Simulation summary

HfPt7 (space group I4/mmm), (100) face, d_slab = 9.9 Å
functional: r2SCAN+SOC
work function φ: 5.16 eV

ordered Bi2Mo0.5W0.5O6 (space group Cm)
functional: hybrid DFT (HSE06)
computed energy band gap: 2.69 eV
experiment: Bi2Mo0.5W0.5O6 (alloy, Pca21): band gap = 2.59 eV (diffuse reflectance)

InMg2N, (11-20)-oriented film, film thickness ~8 Å, plane indexed on the ordered lattice
functional: EV93
work function φ: 3.43 eV

FeNi6 (space group R-3), (10-11) face, d_slab = 12.3 Å
functional: hybrid DFT (HSE06)
remark: doubtful: the run may have ended in a false, metastable or unconverged electronic or spin state
work function φ: 4.11 eV

Ba2GaInO5 (space group Ima2), Al_Ga, 1 out of 4
functional: DFT (r2SCAN)
computed widest gap in the density of states around EF: 2.192 eV
computed energy of the lowest unoccupied state relative to the highest occupied state: 2.192 eV

LaNiO4Sr (space group Cmcm)
functional: DFT (r2SCAN)
lattice parameter a: 5.413 Å
b-axis length: 12.24 Å
c-axis length: 5.427 Å

AlLa2O6Y (space group P21/c)
functional: DFT-PBEsol
directionally averaged hole effective mass (harmonic mean): 1.477 m_e
energy of mixing ΔE_mix (reference states: LaYO3 and LaAlO3, both in space group Pnma): 60.23 meV/atom

ordered Au2Sn0.5Si0.25Ge0.25Sb (space group C2/m)
functional: optB88-vdW
remark: doubtful: it includes the strain energy of another functional's geometry
ΔHf: 0.09 eV atom⁻¹

BaCa3Pd (space group I4mm), (100) surface, 11.4 Å film
functional: DFT-PBEsol
specific surface energy: 0.50 J/m^2

scheelite LuO4V, Pb_V, 1 out of 4
functional: r2SCAN50
computed widest gap in the density of states around EF: 4.298 eV
computed energy of the lowest unoccupied state relative to the highest occupied state: 1.645 eV
total spin magnetic moment of the cell: 1 μ_B
largest atomic spin magnetic moment: 0.446 μ_B
experiment: undoped LuO4V (I41/amd): band gap = 3.8 eV (single crystal)

Ti2Co3Ni4Al5 (space group P4mm)
functional: DFT (r2SCAN)
N(E) within ~0.4 eV of EF: 0.648 states/eV per atom

ZrSe2 (space group Pca21), (100) surface, 10.0 Å film
functional: HSE06@PBE
computed energy band gap: 1.74 eV
experiment: bulk ZrSe2 (phase not stated): band gap = 1.2 eV (single crystal, 298 K, indirect, E perpendicular to c, optical transmission)

FeCo4Ni8 (space group C2/m), (110) surface, 9.5 Å film
functional: DFT (r2SCAN)
net spin moment: 1.26 μB per atom

stannite-type CdCu2S4Sn, Cr_Cd, 1 out of 4
functional: DFT (r2SCAN)
total spin magnetic moment of the cell: 4.003 μ_B
largest atomic spin magnetic moment: 3.703 μ_B

CdF8SiZn (space group Cm)
functional: hybrid DFT (HSE06)
ΔHf: -2.75 eV atom⁻¹

Bi2Ti (space group Fddd)
functional: r2SCAN+D3(BJ)-ATM
N(E) within ~0.4 eV of EF: 0.513 states/eV per atom

Al3Fe2Si (space group Fd-3m), Ni_Si, 1 out of 4
functional: optPBE-vdW
N(E) within ~0.4 eV of EF: 0.719 states/eV per atom

OSZn2 (space group I-42d)
functional: r2SCAN+rVV10
CBM effective mass: 0.18 m_e

CdZn2STe2 (space group I-4m2), (100) surface, 6.3 Å film
functional: hybrid DFT (HSE06)
computed energy band gap: 1.94 eV

Zn3Zr (space group P63/mmc), neutral Zn_Zr, 24-atom supercell
functional: DFT-PBEsol
N(E) within ~0.4 eV of EF: 0.454 states/eV per atom

Nb5Mo4Al (space group P4/mmm), (101) surface, 9.5 Å film
functional: DFT (r2SCAN)
work function φ: 3.74 eV

Ca2P3Pd2Pt2 (space group I-4m2), (100) face, d_slab = 6.1 Å
functional: DFT-PBEsol
work function φ: 4.20 eV

MgO6V2 (space group C2/m)
functional: evGW@r2SCAN
computed energy band gap: 6.03 eV

FeRu4CoAl6 (space group Amm2)
functional: DFT-PBEsol
remark: not the ground state
ΔHf: -0.59 eV atom⁻¹

BGe3Ta5 (space group P63/mcm), neutral Va_Ta (17-fold site), 36-atom supercell
functional: rev-vdW-DF2
N(E) within ~0.4 eV of EF: 0.408 states/eV per atom

NiRuSn2Ta2 (space group I-42d)
functional: DFT (r2SCAN)
ΔHf: -0.28 eV atom⁻¹

Ca2IrSi (space group R3m), neutral Va_Si, 28-atom supercell
functional: HISS
N(E) within ~0.4 eV of EF: 0.507 states/eV per atom

CoCuPt2 (space group R3m), (11-20) face, d_slab = 8.0 Å
functional: AM05
N(E) within ~0.2 eV of EF: 1.130 states/eV per atom
largest atomic spin magnetic moment: 2.010 μ_B

CaSn2Te3 (space group P-3m1), (10-10) face, d_slab = 11.6 Å
functional: WC
computed minimum direct band gap: 0.578 eV

BiBrCa4Te2 (space group I4/mmm), P_Bi, 1 out of 5
functional: B3LYP+SOC
computed widest gap in the density of states around EF: 2.144 eV
computed energy of the lowest unoccupied state relative to the highest occupied state: 2.144 eV

BaCa (space group P4/nmm), (100) surface, 11.7 Å film
functional: DFT-PBEsol
N(E) within ~0.2 eV of EF: 1.469 states/eV per atom

RuPt4Cu2Al (space group P4/mmm), neutral Cu vacancy (next to 4 Al and 8 Pt), 32-atom cell
functional: SOGGA
N(E) within ~0.4 eV of EF: 0.970 states/eV per atom